{"formula": "orthorhombic CsCu2IBr2", "sg": "Cmcm, No. 63", "xc": "r2SCAN+rVV10", "V/N [Å³/atom]": 30}
{"formula": "tetragonal ReGaSi", "sg": "P4/nmm, No. 129", "xc": "r2SCAN", "V/N [Å³/atom]": 14}
{"formula": "hexagonal Hf3Ta2Si3B", "sg": "P6_3/mcm, No. 193", "xc": "r2SCAN", "V/N [Å³/atom]": 16}
{"formula": "cubic Cd2Pt2O7", "sg": "Fd-3m, No. 227", "xc": "r2SCAN", "V/N [Å³/atom]": 12}
{"formula": "LiIn3W5O20", "sg": "Pc", "xc": "r2SCAN", "V/N [Å³/atom]": 12}
{"formula": "monoclinic BiB3O6", "sg": "C2, No. 5", "xc": "r2SCAN+rVV10", "V/N [Å³/atom]": 11, "lab value": "volume 11.13 Å³/atom (diffraction)"}
{"formula": "tetragonal CeMnSbO", "sg": "P4/nmm, No. 129", "xc": "r2SCAN", "V/N [Å³/atom]": 21}
{"formula": "rhombohedral Eu2HCl4", "sg": "R-3m, No. 166", "xc": "r2SCAN", "V/N [Å³/atom]": 24}
{"formula": "cubic LiNbRh2", "sg": "Fm-3m, No. 225", "xc": "PBE", "V/N [Å³/atom]": 14}
{"formula": "C15 LaAl2", "xc": "PBE", "V/N [Å³/atom]": 23}
{"formula": "tetragonal Mg4CoO5", "sg": "I4/m, No. 87", "xc": "r2SCAN+U", "V/N [Å³/atom]": 9}
{"formula": "tetragonal Rb3TeBr", "sg": "P4/nmm, No. 129", "xc": "r2SCAN", "V/N [Å³/atom]": 46}
{"formula": "NaGdTe2", "sg": "R-3m", "xc": "r2SCAN", "V/N [Å³/atom]": 32}
{"formula": "hexagonal K5AuP2", "sg": "P6_3/mmc, No. 194", "xc": "PBE", "V/N [Å³/atom]": 33, "lab value": "volume 32.18 Å³/atom (diffraction)"}
{"formula": "TaRe2", "sg": "I4/mmm", "xc": "PBE", "V/N [Å³/atom]": 16}
{"formula": "tetragonal Rb4Pb9", "sg": "I4mm, No. 107", "xc": "r2SCAN", "V/N [Å³/atom]": 44, "lab value": "Rb4Pb9 (P21/m): volume 40.26 Å³/atom (diffraction)"}